1. Sr$_2$ZnGe$_3$ [Cm]: PET-OMat-S (machine-learned potential) V/N 24.7 Å³/atom
2. Sn$_7$Ge$_3$PbSi [P3m1], external pressure of 3 GPa: hybrid DFT (HSE06) calculated energy gap 0.00 eV
3. Na$_2$SrGeCl$_6$ [R3]: hybrid DFT (HSE06) m$_e$* 1.59 m₀
4. YC$_2$ [P6/mmm]: DFT-PBEsol D(E) averaged from about 0.2 eV below to about 0.2 eV above E$_F$ 0.397 states/eV per atom, average electron speed at the Fermi level 6.484 10⁵ m/s
5. RhAl5 [I4/mcm]: r2SCAN+SOC D(E) averaged from about 0.4 eV below to about 0.4 eV above E$_F$ 0.289 states/eV per atom
6. Al$_3$SbS$_4$Se$_2$ [Cm]: vdW-DF3-opt1 direction-averaged hole mass m$_h$ (harmonic mean) 0.745 m₀
7. Fe$_2$NiSi [Imm2]: DFT-PBEsol net magnetic moment μ 1.12 μ_B/atom [expt.: Fe2NiSi (inverse Heusler, Hg2CuTi type, F-43m): saturation moment per atom 1.025 μB (SQUID magnetometry)]
8. Ge$_5$SSe$_3$Te [R3m], external pressure of 3 GPa: DFT (r2SCAN) calculated E$_g$^dir 0.471 eV
9. Sc4ZnCd3Sn4 [Imm2]: PET-MAD-S 1.6 (machine-learned potential) (remark: doubtful: the cell and its end members may not have kept one structure) alloy formation enthalpy from the P63/mmc parent compounds ScZnSn and ScCdSn 9.768 meV/atom
10. BAl$_3$P$_3$Sb [Amm2]: PET-OMat-S (machine-learned potential) (remark: without LO-TO splitting) highest Γ-point phonon frequency 591 cm-1
11. Y$_3$Au$_3$Ag$_3$Al$_2$Ga [Imm2], uniaxial [001] strain of +3.6%: PET-MAD-S 1.6 (machine-learned potential) V/N 19.8 Å³/atom
12. Be$_5$Hf [P6/mmm]: hybrid DFT (HSE06) V/N 10.1 Å³/atom
13. PbGe$_3$O$_8$ [P2/m]: hybrid DFT (HSE06) calculated E$_g$^dir 2.064 eV
14. BeCdZn$_2$S$_4$ [R3m]: DFT (r2SCAN) direction-averaged hole mass m$_h$ (harmonic mean) 0.575 m₀
15. BaAg2Br8 [I422], +2% uniaxial strain along [110], other dimensions held: PET-MAD-S 1.6 (machine-learned potential) (remark: doubtful: it relaxed to a cell whose proportions differ from the given one's by over 8%) strain energy E$_s$ 1.001 meV/atom, uniaxial stress σ (positive in tension) 0.454 GPa
16. C15b ZrNi$_5$: DFT (LDA) calculated energy gap 0.00 eV [expt.: band gap 0 eV (AuBe5 type, a metal, no gap)]